{"compound": "orthorhombic titanium ruthenium carbide (TiRuC)", "space_group": "Pmn2₁", "method": "r2SCAN", "density of states within about 0.2 eV of the Fermi energy [states/eV per atom]": 0.433, "Drude plasma energy ħω_p averaged over directions [eV]": 2.383, "⟨ρλ⟩ (orientational average) [10⁻¹⁶ Ω m²]": 24.35}
{"compound": "AgCu5", "space_group": "Cmmm", "method": "PET-OMat-S (machine-learned potential)", "heat of formation [eV atom⁻¹]": 0.1}
{"compound": "delafossite copper(I) gallium oxide", "space_group": "R3̄m", "system": "+1% biaxial strain parallel to (101̄0), zero out-of-plane strain", "method": "PBEsol", "remark": "without LO-TO splitting", "highest optical phonon frequency at Γ [cm-1]": 680, "expt.": "unstrained CuGaO2 (rhombohedral delafossite, R-3m): highest zone-centre phonon 729 cm⁻¹ (Raman spectroscopy)"}
{"compound": "Mg2Ge3S3Se2", "space_group": "R-3m", "method": "r2SCAN", "minimum optical phonon frequency ω_min at the Γ point (imaginary modes negative) [cm-1]": -71.77}
{"compound": "tetragonal cesium rubidium sodium sulfide (CsRbNa₂S₂)", "space_group": "P4mm", "method": "DD-r²SCANH", "theoretical energy gap [eV]": 4.6}
{"compound": "BNbO4", "space_group": "I41/amd", "method": "r2SCAN", "GH [GPa]": 158.5, "modulus of elasticity (Hill average) [GPa]": 399.9, "single-crystal elastic constant C11 [GPa]": 543.4, "single-crystal elastic constant C12 [GPa]": 38.91, "single-crystal elastic constant C13 [GPa]": 193.0}
{"compound": "orthorhombic ordered In₀.₅Ga₀.₅As", "space_group": "Cmmm", "method": "HSE06", "remark": "doubtful: it includes the strain energy of another functional's geometry", "E_mix (ref. InAs and GaAs, both P42/mnm) [meV per atom]": 13.80}
{"compound": "LaMnSbO6", "space_group": "P312", "method": "HSE06", "remark": "without LO-TO splitting", "highest optical phonon frequency at Γ [cm-1]": 708}
{"compound": "tetragonal scandium hafnium phosphide (ScHfP₂)", "space_group": "P4/mmm", "method": "SevenNet-0 (machine-learned potential)", "K0 [GPa]": 125}
{"compound": "ZrTiAs2", "space_group": "R-3m", "method": "PET-OMat-S (machine-learned potential)", "heat of formation [eV atom⁻¹]": -0.9}
{"compound": "trigonal Co-Ni-Sn compound CoNiSn₂", "space_group": "P3̄m1", "method": "PET-OMat-S (machine-learned potential)", "single-crystal elastic constant C44 [GPa]": 76.29, "Poisson's ratio νH in the Hill approximation": 0.328, "polycrystalline longitudinal sound velocity [km/s]": 4.466, "transverse sound velocity vt of the polycrystalline aggregate [km/s]": 2.261, "ΘD (elastic) [K]": 291.5}
{"compound": "YAuInAl4", "space_group": "P4/mmm", "method": "MS-B86bl", "heat of formation [eV atom⁻¹]": -0.4}
{"compound": "RbIrSe2", "space_group": "R3m", "method": "TM", "theoretical energy gap [eV]": 1.0}
{"compound": "CdBe5S4Te2", "space_group": "P3m1", "method": "TASK", "hole eff. mass (directional harmonic avg.) [m_e]": 0.361}
{"compound": "cubic Sc-Ru-Co compound Sc₂RuCo", "space_group": "Fm3̄m", "method": "PBEsol+DMFT", "long-time d-shell moment in the paramagnet (maximum over sites) [μ_B]": 0.181, "largest unscreened (instantaneous) d-shell local moment [μ_B]": 1.424, "quasiparticle mass renormalization": 1.195}
{"compound": "cubic Ti-Nb-V-W compound TiNbVW", "space_group": "F4̄3m", "system": "+1.5% biaxial strain parallel to (001), zero out-of-plane strain", "method": "PBEsol", "density of states within about 0.2 eV of the Fermi energy [states/eV per atom]": 1.692, "⟨vF⟩ [10⁵ m/s]": 3.772, "strain energy per atom [meV per atom]": 9.098, "mean in-plane stress σ∥ (positive = tensile) [GPa]": 6.001}